First-principles data

r²SCAN0 gives AsScSeTe2 in R3m a calculated smallest direct gap of 0.919 eV. GLLB-SC predicts that S (elemental sulfur) in P3_221, No. 154 has a calculated smallest direct gap of 3.410 eV. GW (G0W0 from PBEsol) predicts that KInS2 in R-3m, No. 166 (ε_biax = +1.5% in the (0001) plane) has a calculated smallest direct gap of 3.086 eV. rev-vdW-DF2 predicts that ordered Sn0.75Ge0.25O in C2/m, No. 12 (under uniaxial strain of +3% in the [001] direction, other dimensions fixed) has a calculated smallest direct gap of 0.601 eV. DFT-PBE predicts that rhombohedral potassium hexafluoroarsenate(V) in R-3, No. 148 (-1.5% [11-20] uniaxial strain) has a calculated smallest direct gap of 4.843 eV. hybrid DFT (HSE06) predicts that PbBr2 (lead dibromide) in Cmce, No. 64 (remark: doubtful: a label or description may not fit the structure that was computed) has a calculated smallest direct gap of 3.457 eV. In the lab, PbBr2 (Pnma) shows a band gap of 4.1 eV (8 K, two-photon excitation spectroscopy). RPBE gives CsBa2PI2 in P-6m2, No. 187 (in the unit cell of CsBa2PBr2) a calculated smallest direct gap of 1.628 eV. DFT (r2SCAN) predicts that hexagonal lithium zinc antimonide (pressure: 3 GPa) has a calculated smallest direct gap of 0.838 eV. HSE06@PBE gives GeSi5N8 in I-4 (+1.6% biaxial strain in the (001) plane) a calculated smallest direct gap of 5.071 eV. PBE0@PBE predicts that Cs4ZnCl6 in Im-3m, No. 229 (pressure: 1.5 GPa) has a calculated smallest direct gap of 6.213 eV. DFT (LDA) predicts that Mo2SSe2Te in P3m1 has a calculated smallest direct gap of 0.739 eV. hybrid DFT (HSE06) predicts that Sc2InN3 in P-3m1, No. 164 (-1% [0001] uniaxial strain) has a calculated smallest direct gap of 3.385 eV.